First-principles data

Compound, Space group, System, Method, Remark, Result, expt.
ZrSi5N8, "I-4, #82", -, PET-OMAD-S (machine-learned potential), -, elastic stiffness c11 215.7 GPa; elastic stiffness c12 307.3 GPa; elastic stiffness c13 179.1 GPa; elastic stiffness c33 256.9 GPa; elastic stiffness c44 109.5 GPa, -
B2 NbRu, -, -, DFT-PBE, doubtful: the cell is unstable against strain in DFT, elastic stiffness c11 136.7 GPa; elastic stiffness c12 286.6 GPa; elastic stiffness c44 70.80 GPa, -
CuAl, "Pm-3m, #221", -, DFT (LDA), doubtful: the cell is unstable against strain in DFT, elastic stiffness c11 126.3 GPa; elastic stiffness c12 151.4 GPa; elastic stiffness c44 65.81 GPa, -
MgZn2N2, "P-3m1, #164", -, PW91, -, elastic stiffness c11 235.3 GPa, -
Ti, Im-3m, -, DFT (LDA), doubtful: the cell is unstable against strain in DFT, elastic stiffness c11 113.5 GPa; elastic stiffness c12 125.1 GPa; elastic stiffness c44 34.05 GPa, -
lanthanum scandate, "P3m1, #156", on the lattice of LaLuO3, DFT-PBE, -, elastic stiffness c11 161.7 GPa; elastic stiffness c12 104.3 GPa; elastic stiffness c13 42.28 GPa; elastic stiffness c33 73.91 GPa; elastic stiffness c44 44.70 GPa, -
Ge3Sb4, "P6_3/m, #176", -, DFT-PBEsol, -, elastic stiffness c11 34.79 GPa; elastic stiffness c12 18.60 GPa; elastic stiffness c13 25.14 GPa; elastic stiffness c33 59.89 GPa; elastic stiffness c44 -0.86 GPa, -
PbGeP2, "P3m1, #156", -, PET-OMat-S+D3(BJ) (machine-learned potential), doubtful: the cell is unstable against strain in DFT, elastic stiffness c11 82.48 GPa; elastic stiffness c12 21.06 GPa; elastic stiffness c13 4.51 GPa; elastic stiffness c33 36.28 GPa; elastic stiffness c44 -10.28 GPa, -
CoAl3, "P4/mmm, #123", -, PET-OMat-S (machine-learned potential), -, elastic stiffness c11 221.1 GPa; elastic stiffness c12 83.40 GPa; elastic stiffness c13 27.56 GPa; elastic stiffness c33 155.8 GPa; elastic stiffness c44 -19.91 GPa, -
Ta, Fm-3m, -, revPBE, doubtful: the cell is unstable against strain in DFT, elastic stiffness c11 113.7 GPa; elastic stiffness c12 220.7 GPa; elastic stiffness c44 63.30 GPa, -
LiMgP, "P4/nmm, #129", -, BLYP, doubtful: the cell is unstable against strain in DFT, elastic stiffness c11 88.56 GPa; elastic stiffness c12 0.34 GPa; elastic stiffness c13 18.06 GPa; elastic stiffness c33 75.46 GPa; elastic stiffness c44 -40.04 GPa, -
CoRu3Si8, "Pm-3m, #221", -, SevenNet-l3i5 (machine-learned potential), -, elastic stiffness c11 136.2 GPa; elastic stiffness c12 151.3 GPa; elastic stiffness c44 12.43 GPa, -
HfNbO4, P-4m2, -, MACE-MPA-0 (machine-learned potential), -, elastic stiffness c11 354.8 GPa; elastic stiffness c12 249.4 GPa; elastic stiffness c13 90.13 GPa; elastic stiffness c33 287.2 GPa; elastic stiffness c44 -53.17 GPa, -
La2Ag4LiMg, "P4/mmm, #123", -, PET-MAD-S 1.6 (machine-learned potential), -, elastic stiffness c11 30.40 GPa; elastic stiffness c12 76.08 GPa; elastic stiffness c13 48.69 GPa; elastic stiffness c33 55.66 GPa; elastic stiffness c44 -19.29 GPa, -
Mn2FeNi, "P4/mmm, #123", -, MEAM (force field), -, elastic stiffness c11 142.5 GPa; elastic stiffness c12 175.0 GPa; elastic stiffness c13 138.7 GPa; elastic stiffness c33 195.8 GPa; elastic stiffness c44 97.96 GPa, -
RuWNiAl, "F-43m, #216", -, PET-OMat-S (machine-learned potential), doubtful: the cell is unstable against strain in DFT, elastic stiffness c11 177.3 GPa; elastic stiffness c12 239.2 GPa; elastic stiffness c44 124.8 GPa, -
YGa2Al3N6, P3m1, -, DFT-PBE, doubtful: the cell is unstable against strain in DFT, elastic stiffness c11 289.7 GPa; elastic stiffness c12 97.68 GPa; elastic stiffness c13 87.58 GPa; elastic stiffness c33 326.9 GPa; elastic stiffness c44 -59.76 GPa, -
LiYSeTe, P3m1, -, MACE-MPA-0 (machine-learned potential), -, elastic stiffness c11 66.94 GPa; elastic stiffness c12 17.53 GPa; elastic stiffness c13 6.17 GPa; elastic stiffness c33 66.17 GPa; elastic stiffness c44 -8.25 GPa, -
nickel, -, -, DFT-PBE, -, elastic stiffness c11 269.3 GPa; elastic stiffness c12 153.8 GPa; elastic stiffness c44 128.2 GPa; Poisson's ratio νH in the Hill approximation 0.292; aggregate compressional wave velocity VP 5.990 km/s; transverse wave speed cT in a polycrystalline solid 3.248 km/s, "C11 = 246.5 GPa (single crystal, 293 K, adiabatic), C12 = 154.8 GPa (single crystal, 4 K, 10 MHz pulse-echo), C44 = 125 GPa (fcc), Poisson's ratio = 0.31 (polycrystal, 295 K), longitudinal speed of sound = 5.6 km/s (isotropic), transverse speed of sound = 2960 m/s (from measured elastic properties)"
CsHfF3, Pm-3m, -, PET-OMat-S (machine-learned potential), -, elastic stiffness c11 87.65 GPa; elastic stiffness c12 35.10 GPa; elastic stiffness c44 -2.91 GPa, -
B2 RuTa, -, -, DFT-PBEsol, doubtful: the cell is unstable against strain in DFT, elastic stiffness c11 141.4 GPa; elastic stiffness c12 337.1 GPa; elastic stiffness c44 91.98 GPa, -
AgCu2Sb, "F-43m, #216", -, PET-OMat-S (machine-learned potential), -, elastic stiffness c11 62.84 GPa; elastic stiffness c12 107.5 GPa; elastic stiffness c44 -43.72 GPa, -
Li2TaNbS6, R3, -, SevenNet-l3i5 (machine-learned potential), -, elastic stiffness c11 66.30 GPa; elastic stiffness c12 38.52 GPa; elastic stiffness c13 32.78 GPa; elastic stiffness c33 80.62 GPa; elastic stiffness c44 -12.75 GPa, -
CdSnO2, "P4mm, #99", -, rev-vdW-DF2, doubtful: the cell is unstable against strain in DFT, elastic stiffness c11 40.24 GPa; elastic stiffness c12 56.49 GPa; elastic stiffness c13 13.20 GPa; elastic stiffness c33 26.00 GPa; elastic stiffness c44 -18.62 GPa, -
PdFe, "Pm-3m, #221", -, SevenNet-l3i5 (machine-learned potential), not the ground state, elastic stiffness c11 162.6 GPa; elastic stiffness c12 232.2 GPa; elastic stiffness c44 101.3 GPa, -
Ti3Pd, "Pm-3m, #221", -, MACE-MPA-0 (machine-learned potential), -, elastic stiffness c11 103.4 GPa; elastic stiffness c12 128.8 GPa; elastic stiffness c44 28.26 GPa, -
Ti3Mo, "Fm-3m, #225", -, MACE-MPA-0 (machine-learned potential), -, elastic stiffness c11 106.1 GPa; elastic stiffness c12 109.4 GPa; elastic stiffness c44 9.01 GPa, -
Na2O, Pn-3m, on the lattice of Ag2O, DFT (LDA), -, elastic stiffness c11 53.04 GPa; elastic stiffness c12 76.56 GPa; elastic stiffness c44 5.08 GPa, -
rutile hafnium oxide, "P4_2/mnm, #136", -, DFT-r2SCAN, -, elastic stiffness c11 294.6 GPa; elastic stiffness c12 206.8 GPa; elastic stiffness c13 160.0 GPa; elastic stiffness c44 113.2 GPa, -
InBN2, P3m1, -, SevenNet-l3i5 (machine-learned potential), doubtful: the cell is unstable against strain in DFT, elastic stiffness c11 87.62 GPa; elastic stiffness c12 326.0 GPa; elastic stiffness c13 123.8 GPa; elastic stiffness c33 491.1 GPa; elastic stiffness c44 50.56 GPa, -
Ru2Cu, Fm-3m, -, PET-OMat-S (machine-learned potential), doubtful: the cell is unstable against strain in DFT, elastic stiffness c11 186.0 GPa; elastic stiffness c12 219.5 GPa; elastic stiffness c44 -91.02 GPa, -
Cd3SiS, "P3m1, #156", -, MACE-MPA-0 (machine-learned potential), doubtful: it relaxed to a cell whose proportions differ from the given one's by over 8%, elastic stiffness c11 48.35 GPa; elastic stiffness c12 37.19 GPa; elastic stiffness c13 45.14 GPa; elastic stiffness c33 68.74 GPa; elastic stiffness c44 1.64 GPa, -